formula; space group; system; functional; result; experiment
Ca₄BaTe₃Se₂; Cm, monoclinic; -; PET-OMAD-S (machine-learned potential); bulk elastic modulus 39 GPa; -
Li2IrBr6; P-31m; -; LAK; net spin moment 0.11 Bohr magnetons per atom; -
MgAg5Ga6; C2/m; -; PBEsol; volume 16.9 A^3/atom; -
α-GeS; -; two-dimensional crystal, 1 layer thick; LDA; IP 5.27 eV; GeS (orthorhombic layered, Pnma): ionisation energy 5.74 eV (XPS)
SnCuScSe₂Te; Cmcm, orthorhombic; indium replacing tin (In_Sn), substitution level 1/6; r2SCAN; density of states N(E) averaged over approximately EF ± 0.4 eV 0.166 states/eV per atom; -
NiCo₂Fe₃Mn₆; Cm, monoclinic; -; PBEsol; "density of states N(E) averaged over approximately EF ± 0.4 eV 1.322 states/eV per atom; enthalpy of mixing ΔH_mix from the Cm end members Mn₂FeNi and Mn₂FeCo 0.286 meV per atom"; -
DySBr; Pmmn, orthorhombic; two-dimensional crystal, 1 layer thick; r2SCAN+D3(BJ); IP 6.71 eV; -
In2Al2N3P; Pm; neutral N vacancy (site 1 of 3), under -2.4% of biaxial strain in the (001) plane (on the ordered crystal's own axes), 32-atom cell; PBEsol; "mean outward displacement of first-shell atoms from the defect site 0.292 Å; largest displacement of a host atom 2.909 Å"; -